Simulation summary

| compound | symmetry | experiment | functional | atomic volume [A^3/atom] |
|---|---|---|---|---|
| Sr3RuC4 | C2/m | - | PET-OMat-S (machine-learned potential) | 18.9 |
| LaPtPdIn | R3m | - | r2SCAN+SOC | 22.3 |
| NaLiTa2Te4 | C2/m | - | PBEsol | 23.3 |
| Ta3Ru4Al | P4/mmm | - | TM | 15.1 |
| KNaPdAs2 | Cmcm | - | vdW-DF2 | 26.7 |
| Fe16IrAu | C2/m | - | PBEsol | 11.6 |
| Fe4As4Sb3P | Cm | - | PET-OMat-S (machine-learned potential) | 16.8 |
| MgInBr3 | Pnma | volume 28.69 Å³/atom (diffraction) | PBEsol | 27.8 |
| La2OS2 | Cmc2_1 | - | SevenNet-l3i5 (machine-learned potential) | 23.1 |
| Cs4Te3Se3 | P1 | - | PET-OMAD-S+D3(BJ) (machine-learned potential) | 35.0 |
| SrCuRhSb2 | P4/nmm | - | WC | 22.3 |
| HfSHBr | R3m | - | rev-vdW-DF2 | 17.5 |